{"compound": "tetragonal ZrO₂", "space_group": "P4₂/nmc", "system": "bismuth substitutional on zirconium, substitution level 1/8", "method": "DFT (PBE)", "theoretical widest gap near the Fermi level [eV]": 3.044, "theoretical gap between filled and empty levels [eV]": 0.180, "experimental value": "undoped ZrO2 (tetragonal, P42/nmc): band gap 5.8 eV"}
{"compound": "trigonal W₂Mo₂Se₇Te", "space_group": "P3m1", "method": "HSEsol", "theoretical widest gap near the Fermi level [eV]": 1.094, "theoretical gap between filled and empty levels [eV]": 1.094}
{"compound": "cubic AlP", "space_group": "Pa3̄", "method": "PBE0", "theoretical widest gap near the Fermi level [eV]": 2.487, "theoretical gap between filled and empty levels [eV]": 2.487, "experimental value": "AlP (zincblende, F-43m): band gap 2.45 eV (298 K, indirect)"}
{"compound": "B1 NaBr", "system": "neutral bromine vacancy, 32-atom host supercell", "method": "HSE06@PBE", "theoretical widest gap near the Fermi level [eV]": 3.895, "theoretical gap between filled and empty levels [eV]": 0.404, "net spin moment of the cell [μB]": 1, "largest spin moment on one atom [μB]": 0.012, "experimental value": "undoped NaBr (Fm-3m): band gap 7.1 eV"}